{"formula": "MgCd2Hg2S5", "sg": "R3m", "xc": "PBEsol", "volume [A^3/atom]": 24.6}
{"formula": "Bi2Se2Te", "sg": "Pm", "lab value": "Bi2Se2Te (R-3m): volume = 29.43 Å³/atom (diffraction)", "xc": "r2SCAN+D3(BJ)", "volume [A^3/atom]": 31.1}
{"formula": "monoclinic SnMoSe4", "sg": "Cm", "xc": "LDA", "volume [A^3/atom]": 21.6}
{"formula": "rhombohedral Zr4VC3N2", "sg": "R-3m", "xc": "SG4", "volume [A^3/atom]": 11.5}